{"formula": "Pb2HfNbO6", "sg": "P4/mmm", "case": "+1.2% biaxial strain in the (110) plane", "xc": "DFT-PBEsol", "N(E) within ~0.2 eV of EF [states/eV per atom]": 0.366, "strain energy [meV/atom]": 2.933, "half-trace of the in-plane stress tensor (compression negative) [GPa]": 3.128}
{"formula": "InNbO4", "sg": "Cmmm, #65", "xc": "PET-OMat-S (machine-learned potential)", "V/N [Å3/atom]": 12.9, "expt.": "InNbO4 (P2/c): volume 11.96 Å³/atom (diffraction)"}